First-principles data

LDA gives MnAlGe (Pmmn) (UUDD spin arrangement) a volume of 14 Å³ per atom. As measured, MnAlGe (P4/nmm) has a volume of 15.15 Å³/atom (diffraction).
PBEsol predicts that Ta2Al3 (Cmcm) (at 20 GPa) has a volume of 15 Å³ per atom.
SG4 predicts that Pd5AgSe (P4/mmm) has a volume of 16 Å³ per atom.
PBEsol predicts that Pb2SnHg2Se5 (R3m) has a volume of 26 Å³ per atom.
PBEsol gives CuCr2S4 (I41/amd) a volume of 16 Å³ per atom. In the lab, CuCr2S4 (Fd-3m) shows a volume of 16.86 Å³/atom (diffraction).
PBEsol gives Hg8SeTe7 (Pmm2) a volume of 34 Å³ per atom.
r2SCAN predicts that θ-TaN (P-6m2) has a volume of 11 Å³ per atom. In experiments on TaN (P-6m2), the volume is 10.78 Å³/atom (diffraction).
MACE-MPA-0+D3(BJ) (machine-learned potential) gives Hf2Zr2Se7Te (Pm) (+0.75% uniaxial strain along [100]) a volume of 25 Å³ per atom.
CHGNet 0.3.0 (machine-learned potential) gives AuInS2 (P42/m) (+1% biaxial strain in the (001) plane) a volume of 31 Å³ per atom.
SevenNet-l3i5 (machine-learned potential) predicts that MnAl (Pm-3m) (+0.5% biaxial strain in the (110) plane) has a volume of 13 Å³ per atom.
LDA predicts that MgGeO2 (I4mm) has a volume of 14 Å³ per atom.
r2SCAN+SOC gives Y2InC (P63/mmc) a volume of 23 Å³ per atom.